DFT results

delta-GaSe / HSE06 with spin-orbit coupling where it matters, averaged at 300 K, over all directions / mean hole mass in HSE06: 0.38 mₑ [experimental value: GaSe (P63mc): hole mass = 2.16 m_e (film, 1 layer, in the basal plane, room-temperature ARPES)]
Ag2GaBO4 (I-4) / HSE06 with spin-orbit coupling where it matters, averaged at 300 K, over all directions / mean hole mass in HSE06: 3.80 mₑ
CsAs5S8 (Cm) / HSE06 with spin-orbit coupling where it matters, averaged at 300 K, over all directions / mean hole mass in HSE06: 1.02 mₑ
Cd2Si2As3P (C2) / HSE06 with spin-orbit coupling where it matters, averaged at 300 K, over all directions / mean hole mass in HSE06: 0.32 mₑ
chalcopyrite MgSnAs2 / HSE06 with spin-orbit coupling where it matters, averaged at 300 K / mean hole mass in HSE06: 0.51 mₑ
Sr3Ga2As4 (C2/c) / HSE06 with spin-orbit coupling where it matters, averaged at 300 K, over all directions / mean hole mass in HSE06: 0.31 mₑ
cubic PbHfO3 (Pm-3m), carriers: holes / HSE06 with spin-orbit coupling where it matters, averaged at 300 K, over all directions / mean hole mass in HSE06: 0.50 mₑ
defect chalcopyrite CdAl2Se4 (I-4) / HSE06 with spin-orbit coupling where it matters, averaged at 300 K, over all directions / mean hole mass in HSE06: 1.35 mₑ